PET-OMat-S (machine-learned potential) run on trigonal CuNiPb2 in P-3m1 finished: atomic volume = 20.1 A^3/atom
SevenNet-l3i5 (machine-learned potential) run on monoclinic AgMgO6S2 in C2/m finished: atomic volume = 14.9 A^3/atom
HSE12s run on Heusler Cu2InY finished: atomic volume = 18.4 A^3/atom [experiment: volume = 17.98 Å³/atom (diffraction)]
MACE-MPA-0 (machine-learned potential) run on rhombohedral ordered Cs0.5K1.5Pb2O3 in R3 finished: atomic volume = 24.9 A^3/atom
PET-OMat-S (machine-learned potential) run on tetragonal BeOsSn in I4mm finished: atomic volume = 14.7 A^3/atom
PBEsol run on tetragonal Au2CaIn2 in I4/mmm finished: atomic volume = 23.2 A^3/atom
MACE-MPA-0 (machine-learned potential) run on alpha-tin monosulfide in Pnma, (010) biaxial strain, ε = -2.4% finished: atomic volume = 25.3 A^3/atom [experiment: unstrained SnS (Pnma): volume = 24.54 Å³/atom (diffraction)]
r²SCAN+D4+SOC run on tetragonal Al3BaZn in I-4m2 finished: atomic volume = 22.9 A^3/atom
r2SCAN run on monoclinic ordered Ga0.25Al0.75N in Cm finished: atomic volume = 10.6 A^3/atom
r2SCAN run on cubic AlIr2Nb in Fm-3m finished: atomic volume = 15.2 A^3/atom
MACE-MPA-0+D3(BJ) (machine-learned potential) run on rhombohedral ordered ScSi0.5Ge0.5Se3 in R3, (0001) biaxial strain, ε = -3% finished: atomic volume = 22.6 A^3/atom
LAK run on tetragonal B2BaIrRh in I-4m2 finished: atomic volume = 18.2 A^3/atom
OFR2 run on LuB2C2 in I4/mcm finished: atomic volume = 9.7 A^3/atom [experiment: LuB2C2 (P4/mbm): volume = 9.76 Å³/atom (diffraction)]
BEEF-vdW run on zinc-blende gallium nitride in F-43m, (110) biaxial strain, ε = +3% finished: atomic volume = 12.4 A^3/atom [experiment: unstrained GaN (P63mc): volume = 11.52 Å³/atom (diffraction)]
MACE-MPA-0 (machine-learned potential) run on Ti3Fe2In in P4/mmm finished: atomic volume = 15.1 A^3/atom
PBEsol run on monoclinic Cu4Ni in C2/m (remark: doubtful: it relaxed to a cell whose proportions differ from the given one's by over 8%) finished: atomic volume = 11.1 A^3/atom
PBEsol run on tetragonal In3SbTe2 (IST) in I4/mmm finished: atomic volume = 28.5 A^3/atom
PET-OMAD-S (machine-learned potential) run on MoN2 in P63/mmc, -2.4% uniaxial strain along [11-20] finished: atomic volume = 9.2 A^3/atom
rigid-ion Morse (force field) run on Sr3CaO4 in Pm-3m, +1% uniaxial strain along [001] finished: atomic volume = 16.3 A^3/atom
PET-MAD-S 1.6 (machine-learned potential) run on orthorhombic ordered Hg0.25Zn0.75Se0.25Te0.75 in Amm2 finished: atomic volume = 28.7 A^3/atom
r2SCAN run on BaNaAuF6 in C2 finished: atomic volume = 17.1 A^3/atom
mBEEF run on hexagonal NbNiSi in P-62m finished: atomic volume = 13.2 A^3/atom
SevenNet-l3i5 (machine-learned potential) run on tetragonal IrSnSr in P4/nmm finished: atomic volume = 26.8 A^3/atom
rVV10 run on 1T-niobium ditelluride, uniaxially strained by -1.5% along [1-100] finished: atomic volume = 27.8 A^3/atom [experiment: unstrained NbTe2 (C2/m): volume = 26.20 Å³/atom (diffraction)]